Computed values

| Compound | Space group | System | Theory | Remark | Result | observed |
|---|---|---|---|---|---|---|
| TiWAlC | P-3m1 | - | DFT (r2SCAN) | - | density of states N(E) averaged over approximately E<sub>F</sub> ± 0.2 eV 0.311 states/eV per atom | - |
| orthorhombic MnAl<sub>6</sub> | - | - | r²SCAN+rVV10 | - | density of states N(E) averaged over approximately E<sub>F</sub> ± 0.4 eV 0.312 states/eV per atom | - |
| Ge<sub>4</sub>SSe<sub>2</sub>Te | P2/m | - | SevenNet-l3i5 (machine-learned potential) | - | bulk modulus B<sub>0</sub> 53 GPa | - |
| NbAg<sub>3</sub> | P4/nmm | - | r²SCAN-L | - | reflectance at 589 nm 67.89 %; refractive index at 589 nm 2.068; optical extinction coefficient at a wavelength of 589 nm 4.043; refractive index at 193 nm 0.941; optical extinction coefficient at a wavelength of 193 nm 1.695 | - |
| Cu<sub>2</sub>InGaS<sub>4</sub> | I-42m | at 6 GPa | hybrid DFT (HSE06) | - | calculated lowest direct band-gap energy E<sub>dir</sub> 1.735 eV; reciprocal of the direction-averaged inverse hole effective mass 0.428 m₀ | - |
| HfSiC2 | P63mc | - | PET-OMat-S (machine-learned potential) | - | wavenumber of the lowest-lying optical phonon at the Brillouin zone centre (negative if imaginary) 41.69 1/cm | - |
| Mn<sub>5</sub>Pb<sub>2</sub>Al | I4/mmm | - | HSE03 | doubtful: it relaxed to a cell whose proportions differ from the given one's by over 8% | elastic stiffness constant C<sub>13</sub> 41.28 GPa; elastic stiffness constant C<sub>33</sub> 35.31 GPa; elastic stiffness constant C<sub>44</sub> 27.38 GPa; maximum site-projected spin moment 4.372 Bohr magnetons; ν (Hill average) 0.329; speed of sound (longitudinal, polycrystalline) 2.930 km/s | - |
| HfZrB<sub>4</sub> | P6/mmm | -2% biaxial strain in the (10-10) plane | HISS | - | density of states N(E) averaged over approximately E<sub>F</sub> ± 0.2 eV 0.084 states/eV per atom; energy difference ΔE with respect to the unstrained lattice 17.71 meV per atom; average in-plane stress (σ<sub>xx</sub> + σ<sub>yy</sub>)/2 (tensile > 0) -14.77 GPa | - |
| Y<sub>6</sub>WS<sub>12</sub> | R-3 | -2.4% biaxial strain in the (0001) plane, other dimensions held | hybrid DFT (HSE06) | - | calculated E<sub>g</sub> 1.20 eV | - |
| C<sub>18</sub>H<sub>10</sub>Cl<sub>2</sub>N<sub>2</sub>O<sub>4</sub> | P2<sub>1</sub>/c | - | rVV10 | - | volume 10.1 Å3/atom | volume = 10.73 Å³/atom (305 K, diffraction) |
| La<sub>2</sub>Fe<sub>4</sub>AsPN<sub>2</sub> | Amm2 | spins ferromagnetic | DFT (PBEsol) | - | total magnetic moment per atom 0.01 Bohr magnetons per atom | - |
| SrWPO<sub>2</sub> | P4/mmm | at 4 GPa | DFT (LDA) | - | volume 14.8 Å3/atom | - |